hybrid DFT (HSE06) run on MgSrCs2Br6 [P-3m1] finished: calculated band gap = 5.25 eV
hybrid DFT (HSE06) run on B2O3 (boron oxide) [Fdd2] finished: calculated band gap = 7.51 eV [measured: B2O3 (amorphous): optical gap 7.2 eV]
hybrid DFT (HSE06) run on SnTiSrBaO6 [Pmm2] finished: calculated band gap = 4.46 eV
hybrid DFT (HSE06) run on CaCO3 (calcium carbonate) [P21/m] finished: calculated band gap = 6.34 eV
hybrid DFT (HSE06) run on Cs2SiAs2 [Ibam] finished: calculated band gap = 1.78 eV
hybrid DFT (HSE06) run on Li2Si3B2O10 [C2] finished: calculated band gap = 8.14 eV
DD-r²SCANH run on cubic antiperovskite Ca3PN finished: calculated band gap = 1.87 eV
hybrid DFT (HSE06) run on HgGeSe3 [C222] finished: calculated band gap = 1.42 eV
hybrid DFT (HSE06) run on ZnRbSb [P63/mmc] finished: calculated band gap = 1.27 eV
DFT (r2SCAN) run on SnAl2Li6 [P-3m1] finished: calculated band gap = 0.00 eV
hybrid DFT (HSE06) run on TlBiF4 [P4/mmm] finished: calculated band gap = 4.59 eV
DFT (PBE) run on Pd2LaH7 [P4/mmm] finished: calculated band gap = 0.00 eV
hybrid DFT (HSE06) run on LuBaNaF6 [I-4] finished: calculated band gap = 8.79 eV
DD-RSH-CAM run on LiBO2 [I-42d] finished: calculated band gap = 11.68 eV [measured: LiBO2 (P21/c): optical gap 7.56 eV (vacuum-UV transmission cutoff)]
r²SCAN+rVV10 run on Sr3RuC4N4 [P1] finished: calculated band gap = 1.68 eV
hybrid DFT (HSE06) run on Sr2BeSb2 [Ibam] finished: calculated band gap = 0.83 eV
DFT-LDA run on TaKRb2OS3 [Cm] finished: calculated band gap = 2.80 eV
hybrid DFT (HSE06) run on Li4CN2F2 [R-3m] finished: calculated band gap = 5.53 eV
hybrid DFT (HSE06) run on KGe2H [P63mc] finished: calculated band gap = 1.25 eV
DFT (r2SCAN) run on In4BaP [Cmmm] finished: calculated band gap = 0.00 eV
hybrid DFT (HSE06) run on AuI (gold(I) iodide) [P42/ncm] finished: calculated band gap = 2.20 eV
DD-r²SCANH run on TiNF (titanium nitride fluoride) [P21/c] finished: calculated band gap = 2.40 eV
DD-RSH-CAM with spin-orbit coupling run on NaH3SSe [Pmc21] finished: calculated band gap = 5.32 eV
DFT (PBEsol) run on MgCaBaN2 [P3m1] finished: calculated band gap = 1.11 eV